First-principles data

Q: What does DFT-PBEsol give for a (10-10) thin film of Ti (roughly 14 Å in thickness, outermost Ti sites occupied by Mo)?
A: The N(E) within ~0.2 eV of EF is 1.312 states/eV per atom.

Q: What does DFT-PBEsol give for a neutral molybdenum vacancy defect (Vac_Mo) in WMoN2 (P6_3/mmc) (32-atom simulation cell)?
A: The average outward displacement of the defect's nearest neighbors is 0.001 Å and the maximum atomic displacement in the host lattice is 0.090 Å.

Task: estimate the DFT (r2SCAN) result for GaBNP (P3m1).
Answer: theoretical bandgap 0.7 eV

Q: What does DFT-PBE give for L12 LiAl3 (111) (thickness t = 14.0 Å)?
A: The E_surf is 0.8 J/m².

Task: estimate the HSE06+D3(BJ) result for the (100) surface of Nb2S5 (C2) (19.5 Å film).
Answer: theoretical bandgap 1.2 eV

Q: What does hybrid DFT (HSE06) give for a bismuth atom occupying a magnesium lattice site (Bi_Mg) in MgO (Fm-3m) (on 1 of 16 sublattice sites) (remark: doubtful: the moment doesn't fit the electron count, so bands are partly filled on this k-mesh)?
A: The theoretical width of the largest electronic gap close to EF is 4.575 eV, the theoretical energy gap between occupied and unoccupied states is 0.000 eV, the total spin magnetic moment of the cell is 0.767 μ_B and the largest local spin magnetic moment μ_spin is 0.236 μ_B.
In experiments on undoped MgO (rock-salt, Fm-3m), the band gap is 8.0 eV (approximate value).

Q: What does PET-OMat-S (machine-learned potential) give for Ta (Pm-3n)?
A: The mean atomic volume is 19 Å^3/atom.
As measured, Ta (P-421m) has a volume of 18.44 Å³/atom (295 K, diffraction).

Q: What does DFT-PBEsol give for a neutral bromine vacancy defect (Vac_Br) in rock-salt LiBr (Fm-3m) (in the bromine-rich limit, using a cell of 54 atoms) (remark: doubtful: it includes the strain energy of another functional's geometry)?
A: The ΔEf is 4.3 eV.